trigonal ZrAg₂Cl₆ (P3̄1m)
functional: r²SCAN
high-frequency dielectric constant ε∞ (r2SCAN): 4.27

CaAu2Ge2 (P4/nmm)
functional: DFT-LDA
magnetic moment per atom: 0.00 Bohr magnetons per atom

monoclinic VCO₄ (C2/m)
functional: r²SCAN+D4
magnetic moment per atom: 0.00 Bohr magnetons per atom

marcasite-type OsP2 (Pnnm)
functional: r²SCAN
heat of formation: -0.61 eV/atom
lab value: formation enthalpy -31.5 kcal/mol (298 K)

hexagonal BiPO4 (P3121)
functional: r²SCAN
remark: without LO-TO splitting
highest Γ-point phonon frequency: 1073 cm⁻¹
lab value: BiPO4 (P21/c): highest zone-centre phonon 1076 cm⁻¹ (FTIR of powder)

Li2RhIn (F-43m)
functional: r²SCAN
r2SCAN logarithmically averaged phonon energy ħω_log: 13.6 meV
λ⟨ω²⟩ (r2SCAN): 138 meV²
superconducting thermodynamic critical field Bc at T = 0 K: 0 mT

rhombohedral WTiNa₂O₆ (R3)
functional: HSE
total (electronic + ionic) dielectric constant: 14.9

Cs3GaWO6 (Cmc21)
functional: r²SCAN, of the electrons alone, at long wavelengths
optical index n: 1.678
n_max − n_min: 0.029

tetragonal NiNb₂ (I4/mcm)
functional: r²SCAN, from the optical spectrum
free-carrier plasma frequency ωp: 3.90 eV

tetragonal ZnNb₂ (I4/mmm), NSP calculation
functional: r²SCAN
volume: 16.7 Å3/atom

orthorhombic lutetium molybdate (Lu₂Mo₃O₁₂) (Pbcn)
functional: r²SCAN
theoretical density: 4.06 g cm⁻³
signed distance to the hull of all other phases (positive above): -17 meV atom⁻¹
cohesive energy: 6.21 eV/atom

Li6Mg5In4Cl20 (I4/mmm)
functional: r²SCAN+rVV10
heat of formation: -1.89 eV/atom

CaZnSi2 (Cmcm)
functional: vdW-DF-cx
magnetic moment per atom: 0.00 Bohr magnetons per atom

LiThSb (I4/mmm)
functional: GGA-PBEsol
electrical resistivity of a square nanowire 8 nm wide at 300 K: 59.8 μΩ·cm

monoclinic NbBiSr₂O₆ (Pc)
functional: r²SCAN
volume: 14.8 Å3/atom

orthorhombic ytterbium(II) chloride (YbCl₂) (Pnnm)
functional: r²SCAN+rVV10
magnetic moment per atom: 0.00 Bohr magnetons per atom

TaFeSb (Pnma)
functional: HSE
calculated bandgap energy: 0.00 eV
lab value: TaFeSb (F-43m): band gap 0.53 eV (room-temperature FTIR reflectance)

LaBiO2Te (Cmcm)
functional: HSE
calculated Eg^dir: 1.96 eV

Sc2Os6C (Fm-3m), wavelength: 633, thickness: 10
functional: r²SCAN, for the best-conducting or the mean polarisation
Epl of the lowest plasmon mode (best-conducting or average polarization): 14.17 eV

orthorhombic YP₂O₆F (I2₁2₁2₁)
functional: r²SCAN
theoretical density: 3.03 g cm⁻³
cohesive energy: 5.79 eV/atom

β-BiI (C2/m)
functional: r²SCAN+rVV10
theoretical density: 6.95 g cm⁻³
signed distance to the hull of all other phases (positive above): 13 meV atom⁻¹
cohesive energy: 2.33 eV/atom

MoSe2 (P31m)
functional: r²SCAN+rVV10
heat of formation: -0.60 eV/atom
lab value: MoSe2 (P63/mmc): formation enthalpy -234.4 kJ/mol (298 K, fluorine combustion calorimetry)

cubic InLiRb₂I₆ (Fm3̄m)
functional: r²SCAN+rVV10
volume: 39.6 Å3/atom

tetragonal strontium peroxide (SrO₂) (I4/mmm)
functional: HSE
calculated bandgap energy: 4.67 eV